First-principles data

| Formula | Symmetry | Functional | Volume [Å³/atom] | expt. |
|---|---|---|---|---|
| Mg4 Sn4 Sr3 | #71 | DFT (r2SCAN) | 28.4 | - |
| C5H6AgN3O2 | #43 | r2SCAN+rVV10 | 10.9 | volume 11.51 Å³/atom (120 K, diffraction) |
| Li3Y3ZrTe8 | R-3m | r2SCAN+rVV10 | 29.6 | - |
| Ir1 O1 Sc3 | #167 | DFT (r2SCAN) | 16.1 | - |
| hexagonal terbium hydroxide | - | DFT (r2SCAN) | 8.7 | volume 8.86 Å³/atom (diffraction) |
| Al1 La1 Sn1 | #156 | DFT (r2SCAN) | 27.2 | - |
| Cs1 Te5 Ti1 U1 | #51 | r2SCAN+rVV10 | 33.6 | - |
| Cl1 O2 Pb1 Pr1 | #11 | DFT (r2SCAN) | 22.4 | - |